Calculated properties

Crystal  Space group  System  Method  Result  measured
NaNiO<sub>2</sub>  P2<sub>1</sub>/c, no. 14  +2% (001) biaxial strain  PBEsol  unit cell dimension a 5.511 Å; lattice parameter b 3.066 Å; c-axis length 4.979 Å; mass density 4.708 g/cm3; mean distance to the closest neighbouring atom 1.998 Å; shortest center-to-vertex distance in the Na coordination polyhedron 2.287 Å  unstrained NaNiO2 (monoclinic low-temperature form, C2/m): density 4.72 g/cm³
DyEu<sub>4</sub>Tl<sub>2</sub>In  I4/mcm, no. 140  -  PBE+U  unit cell dimension a 13.17 Å; c-axis length 6.402 Å  -
Mo<sub>5</sub>B<sub>2</sub>Si  I4/mcm, no. 140  at a pressure of 7.5 GPa  r2SCAN  unit cell dimension a 5.982 Å; c-axis length 11.00 Å; mass density 8.936 g/cm3; mean distance to the closest neighbouring atom 2.279 Å; shortest center-to-vertex distance in the Si coordination polyhedron 2.545 Å; distance from Si to its farthest first-shell neighbor 2.750 Å  Mo5B2Si (T2, tetragonal D8, I4/mcm) at ambient pressure: density 8.8 g/cm³; Mo5B2Si (tetragonal, I4/mcm) at ambient pressure: a = 5.998, c = 11.027 Å
alpha-quartz SiO2  P3221  -2% uniaxial strain along [0001]  PBEsol  unit cell dimension a 4.972 Å; c-axis length 5.344 Å; mass density 2.616 g/cm3; mean distance to the closest neighbouring atom 1.620 Å; shortest center-to-vertex distance in the O coordination polyhedron 1.620 Å; distance from O to its farthest first-shell neighbor 1.624 Å  unstrained SiO2 (low quartz (α quartz), P3121): a = 4.913, c = 5.405 Å; unstrained SiO2 (α-quartz, P3121): density 2.6 g/cm³ (single crystal)
Ge<sub>2</sub>V<sub>2</sub>Te<sub>5</sub>  P-3m1, no. 164  -  rVV10  unit cell dimension a 4.124 Å; c-axis length 16.61 Å; mass density 6.007 g/cm3; mean distance to the closest neighbouring atom 2.867 Å; shortest center-to-vertex distance in the V coordination polyhedron 2.744 Å; distance from V to its farthest first-shell neighbor 2.936 Å  -
Cd<sub>4</sub>MnS<sub>5</sub>  R3m, no. 160  -2% (0001) biaxial strain  LDA  unit cell dimension a 3.957 Å; c-axis length 50.20 Å; mass density 4.865 g/cm3; mean distance to the closest neighbouring atom 2.434 Å; shortest center-to-vertex distance in the S coordination polyhedron 2.319 Å; distance from S to its farthest first-shell neighbor 2.488 Å  -
AlBN<sub>2</sub>  P-6m2, no. 187  at a pressure of 2 GPa  PBE+D3(BJ)  unit cell dimension a 2.862 Å; mass density 2.390 g/cm3; mean distance to the closest neighbouring atom 1.652 Å; shortest center-to-vertex distance in the Al coordination polyhedron 1.652 Å; distance from Al to its farthest first-shell neighbor 1.652 Å; ΔV/V<sub>0</sub> -6.371 %  -
AlCu  P-6m2, no. 187  -  PBEsol  unit cell dimension a 2.759 Å; c-axis length 4.046 Å; mass density 5.637 g/cm3; mean distance to the closest neighbouring atom 2.575 Å; shortest center-to-vertex distance in the Al coordination polyhedron 2.575 Å; distance from Al to its farthest first-shell neighbor 2.759 Å  AlCu (η, C2/m): density 5.31 g/cm³
Fe<sub>3</sub>Ni<sub>5</sub>Zn<sub>2</sub>  P4/mmm, no. 123  +0.75% (001) biaxial strain  PBE  unit cell dimension a 2.599 Å; c-axis length 17.31 Å; mass density 8.401 g/cm3; mean distance to the closest neighbouring atom 2.512 Å; shortest center-to-vertex distance in the Fe coordination polyhedron 2.496 Å; distance from Fe to its farthest first-shell neighbor 2.599 Å  -
Rb<sub>2</sub>MnSe<sub>2</sub>  Ibam, no. 72  -  PBE  unit cell dimension a 7.377 Å; lattice parameter b 13.90 Å; c-axis length 6.698 Å; mass density 3.713 g/cm3; mean distance to the closest neighbouring atom 2.954 Å; shortest center-to-vertex distance in the Mn coordination polyhedron 2.576 Å  a = 7.352, b = 13.711, c = 6.574 Å (diffraction, on the paper's own axes)
Y<sub>2</sub>CoP<sub>3</sub>  P6/mmm, no. 191  -  PBE  unit cell dimension a 7.938 Å; c-axis length 3.892 Å  -
WMoN<sub>2</sub>  Pmc2<sub>1</sub>, no. 26  -2.4% (010) biaxial strain  PBEsol  unit cell dimension a 2.769 Å; lattice parameter b 5.049 Å; c-axis length 5.536 Å; mass density 13.21 g/cm3; mean distance to the closest neighbouring atom 2.130 Å; shortest center-to-vertex distance in the W coordination polyhedron 2.121 Å  -
TaNbSe<sub>5</sub>  Amm2, no. 38  -  PBEsol  unit cell dimension a 4.959 Å; lattice parameter b 5.103 Å; c-axis length 15.26 Å; mass density 5.751 g/cm3; mean distance to the closest neighbouring atom 2.491 Å; shortest center-to-vertex distance in the Se coordination polyhedron 2.453 Å  -
Cd<sub>2</sub>STe  P3m1, no. 156  -  PBEsol  unit cell dimension a 4.338 Å; c-axis length 7.125 Å; mass density 5.499 g/cm3; mean distance to the closest neighbouring atom 2.592 Å; shortest center-to-vertex distance in the Cd coordination polyhedron 2.513 Å; distance from Cd to its farthest first-shell neighbor 2.804 Å  -
GePb<sub>5</sub>C<sub>5</sub>Sn  Cm, no. 8  +3% (001) biaxial strain  PBEsol  unit cell dimension a 6.836 Å; lattice parameter b 11.82 Å; c-axis length 6.543 Å; mass density 8.610 g/cm3; mean distance to the closest neighbouring atom 2.308 Å; shortest center-to-vertex distance in the Ge coordination polyhedron 2.587 Å  -
Ti<sub>4</sub>GeSi<sub>7</sub>  C2, no. 5  uniaxial strain ε = -1.2% along [010]  PBEsol  unit cell dimension a 4.794 Å; lattice parameter b 8.128 Å; c-axis length 8.539 Å; mass density 4.598 g/cm3; mean distance to the closest neighbouring atom 2.524 Å; shortest center-to-vertex distance in the Si coordination polyhedron 2.495 Å  -